DFT results

* PdCoO2 delafossite, +1.2% equibiaxial strain in (0001): PET-MAD-S 1.6 (machine-learned potential) (remark: without LO-TO splitting) highest Γ-point phonon frequency 696 1/cm; vs experiment: unstrained PdCoO2 (delafossite, R-3m): highest zone-centre phonon = 730 cm⁻¹ (single crystal)
* triclinic ordered Mg0.5Cd0.5SiSb1.5P0.5 (space group P1): DFT-HSE06 (remark: doubtful: it includes the strain energy of another functional's geometry) energy relative to the composition-weighted average of MgCdSi2P4 and MgCdSi2Sb4 in their I-4 forms 24.19 meV atom⁻¹
* rhombohedral NaAlHf2O6 (space group R3): DFT-r2SCAN computed band-gap energy 5.67 eV
* tetragonal RbMg4P2Sb (space group P4/mmm): DFT-PBEsol cell volume per atom 26.4 Å3/atom
* Sb2Al3P5 (space group I-4m2), at 3 GPa: MACE-MPA-0 (machine-learned potential) lowest zone-center optical phonon frequency (negative if imaginary) -43.97 1/cm
* Mn2AlPb (space group I4mm): PET-OMat-S (machine-learned potential) G_Hill 46.24 GPa, VRH-averaged elastic modulus E 105.1 GPa, elastic constant C11 134.6 GPa, elastic constant C12 13.37 GPa, elastic constant C13 2.55 GPa, elastic constant C33 128.7 GPa
* KVOBr3Cl (space group P1): DFT-r2SCAN cell volume per atom 26.9 Å3/atom
* monoclinic Sr2CaPbTe4 (space group P2/m): DFT-HSE06 (remark: without LO-TO splitting) highest Γ-point phonon frequency 174 1/cm
* monoclinic Zr3S3Se2Te (space group Cm), -1.5% equibiaxial strain in (001): HSE06+D3(BJ) (remark: doubtful) computed direct band gap 0.514 eV
* tetragonal BaCo2Sb2 (space group I4/mmm): DFT-PBEsol B_0 65 GPa
* tetragonal Ga2S2Te (space group I41md), +1.5% axial strain in the [100] direction: DFT-r2SCAN cell length c 10.19 Å, ρ_calc 4.180 g/cm3, mean nearest-neighbour distance 2.352 Å, shortest bond length from Te to its first coordination sphere 2.561 Å, first-shell Te bond distance (max.) 2.573 Å, mean ε_trans -0.271 %
* cubic RhSn2 (space group Fm-3m), +2% equibiaxial strain in (001): DFT-r2SCAN N(E) within ~0.2 eV of E_F 0.370 states/eV per atom, Fermi velocity averaged over the Fermi surface 8.583 10⁵ m/s, energy relative to the unstrained structure 7.826 meV atom⁻¹, avg. in-plane stress (+ = tension) 2.999 GPa